First-principles data

Q: What does HSE give for TlPbI3 in Cmcm?
A: The computed Eg (direct) is 2.79 eV.
As measured, it has a band gap of 2.3 eV.

Q: What does r²SCAN give for rhombohedral RbHClF in No. 160?
A: The computed Eg (direct) is 5.63 eV.

Q: What does HSE give for orthorhombic K₂ZrS₃ in No. 36?
A: The computed Eg (direct) is 2.72 eV.

Task: estimate the r2SCAN+rVV10 result for NdN in Fm-3m (remark: 4f levels left out).
Answer: computed Eg (direct) 0.18 eV

Task: estimate the HSE result for rhombohedral CaCdSn₂O₆ in No. 146.
Answer: computed Eg (direct) 3.28 eV, crystallographic density Dx 6.47 g cm⁻³ and signed distance to the hull of all other phases (positive above) 35 meV per atom

Q: What does HSE give for tetragonal ThTiBr₄Cl₄ in No. 82?
A: The computed Eg (direct) is 3.22 eV.

Q: What does r²SCAN give for monoclinic CuInMoO₅ in No. 5?
A: The computed Eg (direct) is 1.36 eV.

Task: estimate the HSE result for rhombohedral Tl₃WO₃F₃ in No. 146.
Answer: computed Eg (direct) 4.76 eV

Q: What does HSE give for AgBiS2 in R-3m?
A: The computed Eg (direct) is 1.86 eV.

Q: What does GGA-PBEsol give for monoclinic RbBaLaTi₃O₉ in No. 8?
A: The computed Eg (direct) is 2.22 eV.

Q: What does HSE give for rhombohedral GaAcO₃ in No. 167?
A: The computed Eg (direct) is 4.98 eV.

Task: estimate the HSE result for trigonal CdZrBr₆ in No. 163.
Answer: computed Eg (direct) 3.60 eV

Q: What does HSE give for monoclinic KCrSbO₆ in No. 11?
A: The computed Eg (direct) is 3.84 eV.

Q: What does HSE give for monoclinic Tl₂MgHfS₄ in No. 15?
A: The computed Eg (direct) is 1.69 eV.

Task: estimate the HSE result for monoclinic MoTeO₅ in No. 5.
Answer: computed Eg (direct) 3.59 eV

Task: estimate the HSE result for half-Heusler LiMgBi.
Answer: computed Eg (direct) 0.74 eV
Experiment gives it a band gap of 0.4 eV (antifluorite type).

Task: estimate the HSE result for rhombohedral RbGeCl₃ in No. 161.
Answer: computed Eg (direct) 3.89 eV
As measured, RbGeCl3 (P21/m) has an optical gap of 3.9 eV (powder, UV-visible absorption edge).

Q: What does HSE give for rhombohedral K₂PdBr₆ in No. 148?
A: The computed Eg (direct) is 1.44 eV.

Task: estimate the HSE result for CaMg2Sb2 in P-3m1.
Answer: computed Eg (direct) 2.00 eV

Task: estimate the r2SCAN+rVV10 result for CdIn2Te3 in P3m1.
Answer: computed Eg (direct) 0.35 eV

Q: What does HSE give for triclinic PdSeBr₂ in No. 2?
A: The computed Eg (direct) is 1.96 eV.

Task: estimate the HSE result for trigonal Sc₂UO₆ in No. 162.
Answer: computed Eg (direct) 3.39 eV

Task: estimate the r²SCAN result for trigonal Li₃Ca₃As₂N in No. 157.
Answer: computed Eg (direct) 1.73 eV

Task: estimate the HSE result for Ba3CaF8 in Pm-3m.
Answer: computed Eg (direct) 8.11 eV

Q: What does HSE give for SrMgAsH in P3m1?
A: The computed Eg (direct) is 2.99 eV, the crystallographic density Dx is 3.84 g cm⁻³ and the signed distance to the hull of all other phases (positive above) is 27 meV per atom.

Q: What does HSE give for Li8PbO6 in R-3?
A: The computed Eg (direct) is 4.21 eV.

Q: What does HSE give for triclinic MgMo₃SeS₃ in No. 1?
A: The computed Eg (direct) is 2.03 eV.

Task: estimate the HSE result for CsNa2As in Fm-3m.
Answer: computed Eg (direct) 1.21 eV

Q: What does HSE give for Ce(HPO3)2 in P-3m1?
A: The computed Eg (direct) is 3.24 eV.

Q: What does HSE give for Sn3SeS2 in Pnma?
A: The computed Eg (direct) is 1.45 eV and the computed SOC-corrected band gap is 1.25 eV.

Q: What does HSE06+D3 give for LaIn2I5 in Amm2?
A: The computed Eg (direct) is 1.21 eV and the crystallographic density Dx is 5.59 g cm⁻³.

Q: What does HSE give for orthorhombic AuICl₂ in No. 20?
A: The computed Eg (direct) is 1.55 eV.